AgFeS$_2$O$_8$ (space group C2/m) / HISS (remark: not the ground state) / computed largest E$_g$ near the Fermi energy: 3.234 eV / computed HOMO-LUMO gap: 3.234 eV / maximum local spin moment: 4.288 μB
lithium aluminum molybdate (LiAlMo$_2$O$_8$) (space group P$\bar{1}$), W$_{Mo}$ (site 1 of 2), substituted fraction x = 1/8 / PBEsol (remark: doubtful: the cell isn't fully relaxed) / computed largest E$_g$ near the Fermi energy: 3.632 eV / computed HOMO-LUMO gap: 3.632 eV
NaBa3BiO6 (space group R-3c), Li substituting for Na, 1 in 4 / optB88-vdW / computed largest E$_g$ near the Fermi energy: 2.097 eV / computed HOMO-LUMO gap: 2.097 eV
ordered Ga$_{0.625}$Al$_{0.375}$N (space group Pm), In$_{Ga}$ (site 2 of 5), with 20% indium / SCAN0 / computed largest E$_g$ near the Fermi energy: 4.034 eV / computed HOMO-LUMO gap: 4.034 eV
indium vanadate-V, Rh$_{In}$, substituted fraction x = 1/4 / HSE06 / computed largest E$_g$ near the Fermi energy: 2.355 eV / computed HOMO-LUMO gap: 2.355 eV
calcium fluoride (CaF$_2$) (space group Fm$\bar{3}$m), Rh$_{Ca}$, substituted fraction x = 1/8 / LDA / computed largest E$_g$ near the Fermi energy: 2.513 eV / computed HOMO-LUMO gap: 1.153 eV; vs measured: undoped CaF2 (Fm-3m): band gap = 11.8 eV
BeCdZn2S4 (space group Cm), neutral S vacancy (site 6 of 8), 32-atom cell / PBEsol / computed largest E$_g$ near the Fermi energy: 1.437 eV / computed HOMO-LUMO gap: 1.437 eV
In$_3$GaAl$_2$P$_6$ (space group Pm), neutral Ga$_{In}$ (site 2 of 3), 24 atoms/cell / DD-r2SCANH / computed largest E$_g$ near the Fermi energy: 2.355 eV / computed HOMO-LUMO gap: 2.355 eV